DFT results

At the PET-OMat-S (machine-learned potential) level, LiNbO3 (C2/m) (+1% biaxial strain in the (001) plane) shows a V/N of 13.4 A^3/atom. As measured, unstrained LiNbO3 (R3c) has a volume of 10.55 Å³/atom (diffraction).

At the rigid-ion Morse (force field) level, orthorhombic Ba<sub>2</sub>SnTiO<sub>6</sub> (#38) (remark: doubtful) shows a V/N of 13.4 A^3/atom.

At the PBE level, trigonal CO<sub>2</sub> (#154) (at 2.5 GPa) shows a V/N of 7.3 A^3/atom. Experiment gives CO2 (Pa-3) at ambient pressure a volume of 14.82 Å³/atom (150 K, diffraction).

At the r2SCAN+D3(BJ) level, trigonal Se (#152) (-1.5% biaxial strain in the (0001) plane) shows a V/N of 26.0 A^3/atom. In experiments on unstrained Se (P3121), the volume is 26.10 Å³/atom (diffraction).

According to PET-OMAD-S (machine-learned potential), BIBO (BiB<sub>3</sub>O<sub>6</sub>) (-1.6% uniaxial strain along [001]) has a V/N of 11.5 A^3/atom. In experiments on unstrained BiB3O6 (C2), the volume is 11.13 Å³/atom (diffraction).

At the WC level, tetragonal In<sub>3</sub>SbP<sub>2</sub> (#119) (-1.5% biaxial strain in the (110) plane) shows a V/N of 28.3 A^3/atom.

According to GFN1-xTB (tight binding), rhombohedral Ga<sub>3</sub>AlP<sub>4</sub> (#160) has a V/N of 22.2 A^3/atom.

At the PBE level, antiperovskite MgCo3C (Pm-3m) shows a V/N of 10.7 A^3/atom.

At the PBEsol level, HfWO5 (I4mm) shows a V/N of 19.2 A^3/atom.

At the PBE level, monoclinic TiNi<sub>3</sub>GeSi<sub>3</sub> (#6) (+4.5% biaxial strain in the (001) plane) shows a V/N of 13.9 A^3/atom.

At the MACE-MPA-0 (machine-learned potential) level, TaNb3CB3 (R3m) shows a V/N of 12.0 A^3/atom.

According to PET-MAD-S 1.6 (machine-learned potential), CuAu-ordered InGaSb2 (P-4m2) (-4.5% biaxial strain in the (110) plane) has a V/N of 30.4 A^3/atom.